First-principles data

Crystal  Space group  Case  experiment  Theory  Volume [Å³/atom]
VHI  P63/mmc  -  -  PBEsol  23
Ni3S2  R32  -3% biaxial strain in the (0001) plane  unstrained Ni3S2 (R32): volume 13.60 Å³/atom (diffraction)  PBE  13
Co$_2$Ga  Cmmm, no. 65  -  -  PBEsol  11
YRe2SiC  Cmcm  +2% biaxial strain in the (001) plane  -  PET-OMat-S (machine-learned potential)  16